Computed values

| crystal | symmetry | case | experimental value | functional | remark | result |
|---|---|---|---|---|---|---|
| kesterite Cu₂ZnSnSe₄ | I4̄ | substitutional Ge impurity at the Sn site, 1 in 4 | undoped Cu2ZnSnSe4 (I-4): band gap = 1.0 eV | r2SCAN | - | calculated max. energy gap near EF 0.298 eV; calculated E_LUMO − E_HOMO 0.129 eV |
| Ga2 Mg1 N4 Sn1 | I4̄2m | substitutional Bi impurity at the Sn site, 1 in 4 | - | HSE06 | doubtful: the moment doesn't fit the electron count, so bands are partly filled on this k-mesh | calculated max. energy gap near EF 1.226 eV; calculated E_LUMO − E_HOMO 0.000 eV; total magnetic moment per cell 0.509 Bohr magnetons; largest local magnetic moment (spin contribution) 0.092 Bohr magnetons |
| In1 N7 Sc4 Y2 | R3̄m | - | - | PBE0 | - | calculated max. energy gap near EF 1.955 eV; calculated E_LUMO − E_HOMO 1.955 eV |
| PbClBr | Pnma | In substituting for Pb, 1 in 8 | - | HSE06 | - | calculated max. energy gap near EF 1.573 eV; calculated E_LUMO − E_HOMO 1.156 eV; total magnetic moment per cell 1 Bohr magnetons; largest local magnetic moment (spin contribution) 0.376 Bohr magnetons |